| Crystal | Symmetry | System | Functional | Remark | Result | measured |
|---|---|---|---|---|---|---|
| Zr5C2N3 | I4/mmm | neutral N vacancy (site 2 of 2), 50-atom cell | PBEsol | - | electronic density of states near the Fermi level (within about 0.4 eV) 0.283 states/eV per atom | - |
| pyrite-type palladium diselenide | - | Nb atom occupying a Pd lattice site (Nb_Pd), site fraction 1/8 | r2SCAN | doubtful | substitution energy -0.75 eV | - |
| ordered InP0.5Sb0.5 | No. 38 | - | r2SCAN | - | formation energy per atom -0.01 eV/atom | - |
| Ta2Zn3O8 | C2/c, #15 | B-on-Zn substitution (site 2 of 2), 1 of 6 replaced | DSH | - | theoretical largest energy gap near the Fermi level 3.950 eV; theoretical electronic gap between occupied and empty levels 2.180 eV; net μ_spin per cell 1 Bohr magnetons; maximum site-projected spin moment 0.403 Bohr magnetons | undoped Ta2Zn3O8 (C2/c): band gap = 4.5 eV (powder, UV-Vis diffuse reflectance) |
| ZrPd9Sb2 | No. 123 | neutral Pd vacancy defect (Vac_Pd) (site 3 of 4), 24 atoms/cell | SOGGA11 | - | electronic density of states near the Fermi level (within about 0.4 eV) 0.507 states/eV per atom | - |
| Mg2CdZn2S5 | No. 119 | - | AM05 | doubtful: it includes the strain energy of another functional's geometry | formation energy per atom -0.95 eV/atom | - |
| Cs3PoSe | P-6 | As substituting for Po (site 2 of 2), 1 in 6 | r2SCAN | - | substitution energy 2.66 eV | - |
| Y3PdZn3Si2 | P-62m | - | HLE17 | - | electronic density of states near the Fermi level (within about 0.2 eV) 0.431 states/eV per atom | - |